Compound, Symmetry, Case, Method, Remark, Result, measured
lutetium copper silicide (Lu₂CuSi₃), Imm2, -, PBEsol with the coupling to phonons, -, electronic specific heat coefficient γ 5.02 mJ/(mol K²), -
MnRhAl₂ intermetallic, P4/mmm, -, r2SCAN, -, calculated density 6.56 g cm⁻³; decomposition energy ΔEd (compound minus competing phases) 35 meV atom⁻¹; cohesive energy per atom 4.67 eV/atom; Fermi-level density of states 0.32 per eV per atom, -
yttrium niobium nitride (Y₂NbN₃), Immm, -, r2SCAN, -, theoretical band gap 0.00 eV, -
Cs₄OCl₂, I4/mmm, -, r2SCAN+rVV10, -, volume 39.3 A^3/atom, -
MnFe3Rh4, R-3m, -, r2SCAN, -, current polarization (j_↑ − j_↓)/(j_↑ + j_↓) 74 %; minimum plasma energy ħω_p over all directions 4.29 eV; largest plasma energy ħω_p along any direction 4.82 eV; ρλ product 18.8 10⁻¹⁶ Ω m²; minimum ρλ over the transport axes 17.3 10⁻¹⁶ Ω m²; ρλ along the worst axis 19.5 10⁻¹⁶ Ω m², -
lanthanum yttrium aluminum oxide (LaYAl₂O₆), R32, -, r2SCAN, -, formation enthalpy -3.60 eV/atom, -
lithium beryllium hydride (LiBeH₃), C2, -, r2SCAN, -, magnetic moment per atom 0.00 Bohr magnetons per atom, -
platinum vanadium selenide (Pt₃V₂Se₈), Pbam, -, r2SCAN, -, volume 22.0 A^3/atom, -
In₃AsSe₂Br₂, Imm2, -, r2SCAN+rVV10, -, "electron DOS mass 0.21 mₑ; electron effective mass in the lightest direction 0.18 mₑ; heaviest principal electron mass 0.26 mₑ; energy separation to the next conduction band at the CBM 1.52 eV; m*_DOS,h 1.23 mₑ; effective hole mass mh* along the direction of smallest mass 0.33 mₑ", -
calcium cadmium tungsten oxide (Ca₂CdWO₆), R3, -, r2SCAN, -, volume 13.1 A^3/atom, -
LaCd₂Al₂ intermetallic, I4/mmm, -, PBEsol, -, calculated density 6.17 g cm⁻³; Fermi-level density of states 0.34 per eV per atom, -
Cd₂LaSbO₆, R3, -, r2SCAN, -, effective hole mass mh* along the direction of largest mass 6.97 mₑ; energy separation between the highest and second-highest valence bands at the VBM k-point 0.19 eV; smallest splitting between the lowest and next conduction bands near the conduction band minimum 2.66 eV; smallest energy separation to the next band among states near the valence band maximum 0.00 eV, -
barium magnesium palladium hydride (BaMg₂PdH₈), P3̄m1, -, r2SCAN+rVV10, -, photon-energy span of the optically clear window above the lowest-lying plasmon mode 0.00 eV; bandwidth of hyperbolic dispersion 0.88 eV; chroma 19; color coordinate L* 61; CIELAB red–green component 2; yellowness (b*) 19, -
sodium zinc aluminum oxide (NaZn₂AlO₄), I4̄2m, wavelength: 1064, "crystal optics for second-harmonic generation (r2SCAN's bands, shifted to HSE06's gap)", -, Δn at 1064 nm 0.022; shortest phase-matching SHG output wavelength 629 nm, -
Sc2Se3, R-3, -, PBEsol, -, magnetic moment per atom 0.00 Bohr magnetons per atom, -
lead aluminum telluride (PbAl₃Te₄), R3̄m, -, r2SCAN+rVV10, -, theoretical band gap 0.16 eV, -
rubidium sodium zinc telluride (RbNaZnTe₂), Cccm, -, r2SCAN+rVV10, -, magnetic moment per atom 0.00 Bohr magnetons per atom, -
cotunnite-type barium difluoride, -, -, G0W0 with spin-orbit coupling, -, theoretical band gap 11.00 eV, BaF2 (Fm-3m): band gap 10.5 eV
Pb₅Sr₃TeBr₁₄, Imm2, -, HSE06+D3, -, formation enthalpy -1.46 eV/atom, -
Th3Mg2Si3, P63/mcm, -, r2SCAN, -, volume 24.3 A^3/atom, -
Nb₂CsHO₅, Imm2, no spin, r2SCAN, -, theoretical smallest direct gap 3.23 eV, -
CaMg₂Sn₂ intermetallic, I4/mmm, -, r2SCAN, -, theoretical band gap 0.00 eV, -
cesium cadmium titanium selenide (Cs₂CdTiSe₄), C2/c, -, "r2SCAN with independent particles and HSE06's gap, at long wavelengths", -, zero-frequency birefringence at the independent-particle level 0.063; independent-particle refractive index in the long-wavelength limit 2.21, -
MgPd₂Pb intermetallic, Fm3̄m, -, PBEsol, -, formation enthalpy -0.46 eV/atom, -
gadolinium manganese osmium hydride (GdMnOsH₆), F4̄3m, element: H, "PBEsol, harmonic", -, "PBEsol frequency of the lowest zone-center optical mode (imaginary given as negative) 70 cm⁻¹; PBEsol wavenumber of the highest mode at q = 0 with no LO-TO correction 1890 cm⁻¹; PBEsol-calculated frequency of the lowest-lying cell-doubling phonon (negative for an unstable mode) 24 cm⁻¹; most negative phonon frequency (PBEsol, 0 if no imaginary modes) 0 cm⁻¹; maximum lattice vibrational frequency at the PBEsol level 1890 cm⁻¹; average phonon frequency (PBEsol) 701 cm⁻¹", -
manganese gallium nitride (Mn₃GaN), Pm3̄m, -, r2SCAN, -, transport spin polarization (negative if minority spins dominate) 16 %; minimum plasma energy ħω_p over all directions 4.47 eV; largest plasma energy ħω_p along any direction 4.47 eV; ρλ product 11.4 10⁻¹⁶ Ω m²; minimum ρλ over the transport axes 11.4 10⁻¹⁶ Ω m²; ρλ along the worst axis 11.4 10⁻¹⁶ Ω m², -
W₃P₂Se₆F₆, P321, "gap: HSE06, wavelength: 589, thickness: 500", "r2SCAN with spin-orbit coupling, by independent particles and with the shift to HSE06's gap", rough, α_SOC(589 nm) 7.72 per μm, -
rubidium gallium aluminum fluoride (Rb₂GaAlF₆), Fm3̄m, -, r2SCAN, -, volume 16.1 A^3/atom, -
aluminum chromium oxide (AlCrO₃), R3̄, -, HSE06, -, theoretical band gap 5.34 eV, -
radium aluminum sulfide (RaAl₂S₄), I422, -, r2SCAN, -, calculated density 3.59 g cm⁻³; decomposition energy ΔEd (compound minus competing phases) 8 meV atom⁻¹; cohesive energy per atom 4.62 eV/atom, -
scandium hafnium titanium carbide (ScHf₃Ti₂C), R3m, -, anisotropic Eliashberg theory in PBEsol, -, anisotropic Eliashberg Tc 0.7 K, -
fresnoite (TiBa₂Si₂O₈), -, -, r2SCAN, -, calculated density 4.41 g cm⁻³; decomposition energy ΔEd (compound minus competing phases) -19 meV atom⁻¹; cohesive energy per atom 6.43 eV/atom, "density 4.45 g/cm³ (fresnoite, single crystal)"